Computed values

| Formula | Symmetry | Case | Theory | Remark | Result | experiment |
|---|---|---|---|---|---|---|
| AgAl4Si | I41/amd | - | PBEsol | - | volume 18.2 Å³/atom | - |
| AuRh3 | P-6m2 | - | r2SCAN | - | formation energy 0.16 eV/atom | - |
| InAl₄SbAs₄ | R3m, #160 | under biaxial strain of +1% in the (112̄0) plane, other dimensions fixed | HSE06 | - | mean distance to the nearest neighbour 2.513 Å; shortest distance from Sb to its first shell of neighbours 2.611 Å; longest distance from Sb to its first shell of neighbours 2.683 Å | - |
| Ti-Ru-Ag compound Ti₄RuAg | P4/mmm, #123 | - | PBEsol | - | elastic constant C33 186.4 GPa; elastic constant C44 87.25 GPa; Drude plasma energy (mean over directions) 3.453 eV; Drude plasma energy (in the basal plane) 3.831 eV; Drude plasma energy (along c) 2.531 eV; resistivity times mean free path, ρλ (mean over directions) 17.07 10⁻¹⁶ Ω m² | - |
| cesium rubidium chloride (CsRb₂Cl₃) | P3̄m1, #164 | - | N12 | - | bulk modulus 14 GPa | - |
| chalcopyrite silver indium selenide | - | - | PBEsol | - | volume 27.3 Å³/atom | volume 27.00 Å³/atom (diffraction) |
| Zn-Au-Al compound ZnAu₂Al | P4/mmm, #123 | - | HSE06 | - | volume 16.0 Å³/atom | - |
| YBS₃ | C2/m, #12 | (001) plane strained biaxially by +0.75% | DD-RSH-CAM | - | calculated smallest direct gap 2.868 eV | - |
| molybdenum diphosphide | C2/m, #12 | - | HSE06 | - | lowest optical phonon at the zone centre (negative if imaginary) 193.8 cm⁻¹ | - |
| palladium dioxide | P6₃mc, #186 | (0001) plane strained biaxially by +1.5% | rMGGAC | - | calculated smallest direct gap 1.863 eV | - |
| ReFeB2 | Amm2 | - | SevenNet-l3i5 (machine-learned potential) | without LO-TO splitting | highest zone-center phonon 625 cm-1 | - |
| Mg₃Zn₃S₂Te₃Se | Cm, #8 | uniaxially strained by +2% along [010] | rev-vdW-DF2 | - | calculated smallest direct gap 1.491 eV | - |
| sodium lithium cadmium iodide (NaLiCd₂I₆) | Cm, #8 | - | PBEsol | - | shear modulus (Hill average) 5.00 GPa; Young's modulus (Hill average) 13.39 GPa; Poisson's ratio (Hill average) 0.340; longitudinal speed of sound in a polycrystal 2.119 km/s; transverse speed of sound in a polycrystal 1.043 km/s | - |
| WC-type niobium nitride | P6̄m2, #187 | uniaxially strained by -3% along [112̄0] | HSE06 | - | energy relative to the unstrained cell 18.51 meV/atom; uniaxial stress, positive in tension -19.26 GPa | - |
| Nb-Ru compound NbRu₂ | P6̄m2, #187 | - | PBEsol | - | bulk modulus 267 GPa | - |
| Cu-Zn-Bi compound CuZnBi | Cmcm, #63 | - | HISS+SOC | - | calculated band gap 0.00 eV | - |